According to r2SCAN meta-GGA, Ru2CuAl6 [C2/m, No. 12] (at 2.5 GPa) has a length of lattice vector a of 8.910 angstrom, a lattice parameter b of 3.120 angstrom, a unit-cell edge length c of 9.375 angstrom, a volumetric mass density of 5.814 g cm⁻³, an average nearest-neighbour interatomic distance of 2.562 angstrom and a distance from ruthenium to the closest atom in its first coordination shell of 2.563 angstrom. At the HSE06 hybrid DFT level, HgMg4S5 [I-4, No. 82] shows a length of lattice vector a of 9.022 angstrom, a unit-cell edge length c of 5.710 angstrom, a volumetric mass density of 3.274 g cm⁻³, an average nearest-neighbour interatomic distance of 2.458 angstrom, a distance from mercury to the closest atom in its first coordination shell of 2.567 angstrom and a longest Hg bond length in the first coordination shell of 2.567 angstrom. At the HSE06+D3 level, PbRuO3 [P21/m, No. 11] (at 8 GPa) shows a length of lattice vector a of 6.292 angstrom, a lattice parameter b of 3.120 angstrom, a unit-cell edge length c of 6.427 angstrom, a volumetric mass density of 9.720 g cm⁻³, an average nearest-neighbour interatomic distance of 2.014 angstrom and a distance from lead to the closest atom in its first coordination shell of 2.301 angstrom. According to HSE06 hybrid DFT, lithium permanganate [Cmcm, No. 63] has a length of lattice vector a of 5.478 angstrom, a lattice parameter b of 8.390 angstrom, a unit-cell edge length c of 6.519 angstrom, a volumetric mass density of 2.791 g cm⁻³ and an average nearest-neighbour interatomic distance of 1.666 angstrom. Experiment gives it a = 5.514, b = 8.398, c = 6.359 Å (diffraction, on the paper's own axes). According to r2SCAN meta-GGA, MgCdSn4O6 [Pm, No. 6] has a length of lattice vector a of 5.753 angstrom, a lattice parameter b of 3.974 angstrom, a unit-cell edge length c of 9.408 angstrom, a volumetric mass density of 5.462 g cm⁻³, an average nearest-neighbour interatomic distance of 2.094 angstrom and a ∠(a, c) of the conventional cell of 90.03 degrees. According to GGA-PBEsol, 36H-silicon carbide [P3m1, No. 156] (biaxial ε∥ = +0.5%, (0001) plane) has a length of lattice vector a of 3.094 angstrom, a unit-cell edge length c of 90.54 angstrom, a volumetric mass density of 3.193 g cm⁻³, an average nearest-neighbour interatomic distance of 1.890 angstrom, a distance from silicon to the closest atom in its first coordination shell of 1.889 angstrom and a longest Si bond length in the first coordination shell of 1.895 angstrom. As measured, unstrained SiC (P3m1) has a = 3.078, c = 90.65 Å (diffraction). As measured, unstrained SiC (hexagonal, P63mc) has a density of 3.21 g/cm³ (293 K). According to r2SCAN meta-GGA, CuZnGa2 [Cmcm] has a length of lattice vector a of 3.820 angstrom, a lattice parameter b of 8.621 angstrom, a unit-cell edge length c of 7.434 angstrom, a volumetric mass density of 7.281 g cm⁻³, an average nearest-neighbour interatomic distance of 2.483 angstrom and a distance from copper to the closest atom in its first coordination shell of 2.457 angstrom. At the r2SCAN meta-GGA level, sodium hexafluoroiridate(IV) [P-31m, No. 162] (at 10 GPa) (remark: doubtful: the run may have ended in a false, metastable or unconverged electronic or spin state) shows a length of lattice vector a of 5.258 angstrom, a unit-cell edge length c of 4.288 angstrom, a volumetric mass density of 5.695 g cm⁻³ and a relative change in volume ΔV/V0 of -13.53 %. At the r2SCAN+D3(BJ) level, HfTiVTe6 [P3m1, No. 156] (biaxial ε∥ = +0.8%, (0001) plane) shows a length of lattice vector a of 3.857 angstrom, a unit-cell edge length c of 19.46 angstrom, a volumetric mass density of 6.904 g cm⁻³, an average nearest-neighbour interatomic distance of 2.790 angstrom, a distance from tellurium to the closest atom in its first coordination shell of 2.735 angstrom and a longest Te bond length in the first coordination shell of 2.858 angstrom. At the GGA-PBEsol level, Cr4ZrSe8 [P-3m1, No. 164] (nonmagnetic calculation) shows a length of lattice vector a of 6.779 angstrom, a unit-cell edge length c of 5.753 angstrom, a volumetric mass density of 6.752 g cm⁻³ and an average nearest-neighbour interatomic distance of 2.452 angstrom. According to r2SCAN meta-GGA, Ni3Ge [P63/mmc, No. 194] has a length of lattice vector a of 5.024 angstrom, a unit-cell edge length c of 4.038 angstrom, a volumetric mass density of 9.360 g cm⁻³ and an average nearest-neighbour interatomic distance of 2.484 angstrom. At the GGA-PBEsol level, Ni7Sn [P-6m2, No. 187] shows a length of lattice vector a of 5.071 angstrom, a unit-cell edge length c of 4.114 angstrom, a volumetric mass density of 9.601 g cm⁻³ and an average nearest-neighbour interatomic distance of 2.473 angstrom. At the r2SCAN meta-GGA level, ZrTa2C [Cmmm, No. 65] shows a length of lattice vector a of 4.838 angstrom, a lattice parameter b of 8.733 angstrom, a unit-cell edge length c of 3.089 angstrom, a volumetric mass density of 11.84 g cm⁻³ and an average nearest-neighbour interatomic distance of 2.213 angstrom. According to r2SCAN meta-GGA, Nb7Mo [P4/mmm] has a length of lattice vector a of 3.274 angstrom, a unit-cell edge length c of 13.17 angstrom, a volumetric mass density of 8.776 g cm⁻³ and an average nearest-neighbour interatomic distance of 2.824 angstrom. According to r2SCAN meta-GGA, Mo2NiPt [Pmm2, No. 25] (at 2 GPa) has a length of lattice vector a of 2.681 angstrom, a lattice parameter b of 4.345 angstrom, a unit-cell edge length c of 4.818 angstrom, a volumetric mass density of 13.18 g cm⁻³, an average nearest-neighbour interatomic distance of 2.669 angstrom and a distance from molybdenum to the closest atom in its first coordination shell of 2.673 angstrom. At the r2SCAN meta-GGA level, Nb2RuIrO8 [Imm2, No. 44] shows a length of lattice vector a of 6.788 angstrom, a lattice parameter b of 6.796 angstrom, a unit-cell edge length c of 5.883 angstrom, a volumetric mass density of 7.429 g cm⁻³ and an average nearest-neighbour interatomic distance of 1.969 angstrom. At the HSE06+D3 level, AgGaP2Se6 [P-31c, No. 163] (biaxial ε∥ = +1%, (0001) plane) shows a length of lattice vector a of 6.435 angstrom, a unit-cell edge length c of 13.61 angstrom, a volumetric mass density of 4.856 g cm⁻³, an average nearest-neighbour interatomic distance of 2.308 angstrom, a distance from selenium to the closest atom in its first coordination shell of 2.196 angstrom and a longest Se bond length in the first coordination shell of 2.196 angstrom. In experiments on unstrained AgGaP2Se6 (β, trigonal), the density is 5.05 g/cm³ (calculated from lattice parameters, X-ray density). In experiments on unstrained AgGaP2Se6 (P-31c), a = 6.375, c = 13.32 Å (diffraction). According to GGA-PBEsol, Fe2CoNiGe8 [Immm, No. 71] (biaxial ε∥ = +1.6%, (010) plane) has a length of lattice vector a of 6.179 angstrom, a lattice parameter b of 8.023 angstrom, a unit-cell edge length c of 8.183 angstrom, a volumetric mass density of 6.635 g cm⁻³, an average nearest-neighbour interatomic distance of 2.301 angstrom and a distance from nickel to the closest atom in its first coordination shell of 2.292 angstrom. At the r2SCAN meta-GGA level, KInS2 [Pna21, No. 33] shows a length of lattice vector a of 6.538 angstrom, a lattice parameter b of 10.70 angstrom, a unit-cell edge length c of 6.539 angstrom, a volumetric mass density of 3.168 g cm⁻³, an average nearest-neighbour interatomic distance of 2.622 angstrom and a distance from sulfur to the closest atom in its first coordination shell of 2.459 angstrom. According to r2SCAN meta-GGA, NiPt6In [P4/mmm, No. 123] has a length of lattice vector a of 3.941 angstrom, a unit-cell edge length c of 7.848 angstrom, a volumetric mass density of 18.31 g cm⁻³, an average nearest-neighbour interatomic distance of 2.732 angstrom, a distance from indium to the closest atom in its first coordination shell of 2.787 angstrom and a longest In bond length in the first coordination shell of 2.849 angstrom. According to r2SCAN meta-GGA, rhombohedral Ba2BiTaO6 has a length of lattice vector a of 6.099 angstrom, a unit-cell edge length c of 14.72 angstrom, a volumetric mass density of 7.989 g cm⁻³ and an average nearest-neighbour interatomic distance of 2.179 angstrom. According to GGA-PBEsol, FeAl5 [P-62m, No. 189] (nonmagnetic calculation) has a length of lattice vector a of 4.713 angstrom, a unit-cell edge length c of 4.420 angstrom, a volumetric mass density of 3.725 g cm⁻³ and an average nearest-neighbour interatomic distance of 2.638 angstrom. According to HSE06 hybrid DFT, LaTaN2O [Fmmm] (+0.5% biaxial strain in the (100) plane) has a length of lattice vector a of 7.864 angstrom, a lattice parameter b of 8.042 angstrom, a unit-cell edge length c of 8.284 angstrom, a volumetric mass density of 9.227 g cm⁻³, an average nearest-neighbour interatomic distance of 2.144 angstrom and a distance from oxygen to the closest atom in its first coordination shell of 2.027 angstrom. At the HSE06+D3 level, InGa3Te2Se2 [Cm, No. 8] (uniaxial strain ε = -2% along [010]) shows a length of lattice vector a of 17.33 angstrom, a lattice parameter b of 3.899 angstrom, a unit-cell edge length c of 6.928 angstrom, a volumetric mass density of 5.286 g cm⁻³, an average nearest-neighbour interatomic distance of 2.539 angstrom and a distance from gallium to the closest atom in its first coordination shell of 2.479 angstrom. According to r2SCAN meta-GGA, TaNb3Co2Si4 [C2, No. 5] has a length of lattice vector a of 6.167 angstrom, a lattice parameter b of 7.761 angstrom, a unit-cell edge length c of 6.168 angstrom, a volumetric mass density of 8.200 g cm⁻³, an average nearest-neighbour interatomic distance of 2.400 angstrom and a ∠(a, c) of the conventional cell of 108.8 degrees. According to rev-vdW-DF2, Mg2CdGeO4 [Cm, No. 8] has a length of lattice vector a of 4.369 angstrom, a lattice parameter b of 4.264 angstrom, a unit-cell edge length c of 10.95 angstrom, a volumetric mass density of 4.846 g cm⁻³, an average nearest-neighbour interatomic distance of 2.057 angstrom and a ∠(a, c) of the conventional cell of 91.39 degrees. According to r2SCAN+D3(BJ), CaClI [C2/m, No. 12] has a length of lattice vector a of 13.92 angstrom, a lattice parameter b of 4.322 angstrom, a unit-cell edge length c of 7.340 angstrom, a volumetric mass density of 3.262 g cm⁻³, an average nearest-neighbour interatomic distance of 2.866 angstrom and a ∠(a, c) of the conventional cell of 111.1 degrees. According to r2SCAN meta-GGA, Sc2AsSb [R-3m] has a length of lattice vector a of 3.998 angstrom, a unit-cell edge length c of 19.90 angstrom, a volumetric mass density of 5.185 g cm⁻³ and an average nearest-neighbour interatomic distance of 2.804 angstrom. At the r2SCAN meta-GGA level, MgZn8 [I4/mmm, No. 139] shows a length of lattice vector a of 8.300 angstrom, a unit-cell edge length c of 3.891 angstrom, a volumetric mass density of 6.782 g cm⁻³ and an average nearest-neighbour interatomic distance of 2.684 angstrom. At the r2SCAN meta-GGA level, Zn2InSb2 [I4/mmm] (-1.2% biaxial strain in the (110) plane) shows a length of lattice vector a of 4.055 angstrom, a unit-cell edge length c of 15.33 angstrom, a volumetric mass density of 6.447 g cm⁻³, an average nearest-neighbour interatomic distance of 2.873 angstrom, a distance from antimony to the closest atom in its first coordination shell of 2.724 angstrom and a longest Sb bond length in the first coordination shell of 2.724 angstrom. According to r2SCAN meta-GGA, CrSbS2 [C2/m] has a length of lattice vector a of 6.023 angstrom, a lattice parameter b of 3.478 angstrom, a unit-cell edge length c of 8.262 angstrom, a volumetric mass density of 4.705 g cm⁻³, an average nearest-neighbour interatomic distance of 2.470 angstrom and a ∠(a, c) of the conventional cell of 104.0 degrees. According to r2SCAN meta-GGA, Ga6AsSb5 [C222] has a length of lattice vector a of 6.059 angstrom, a lattice parameter b of 18.16 angstrom, a unit-cell edge length c of 6.057 angstrom, a volumetric mass density of 5.491 g cm⁻³ and an average nearest-neighbour interatomic distance of 2.585 angstrom.